Crystal; Symmetry; System; experiment; Theory; Cell volume per atom [Å^3/atom]
rubidium sulfide (Rb2S3); Cmc21; -; volume 30.28 Å³/atom (diffraction); DFT (r2SCAN); 30.7
Mg2ZnO3; P-3m1; -; -; DFT-PBE; 9.8
SiGe; Imm2; +1% biaxial strain in the (010) plane; -; Tersoff (force field); 21.6
Pb2CuTeO6; I4/m; +1% biaxial strain in the (001) plane; -; r2SCAN+rVV10; 12.8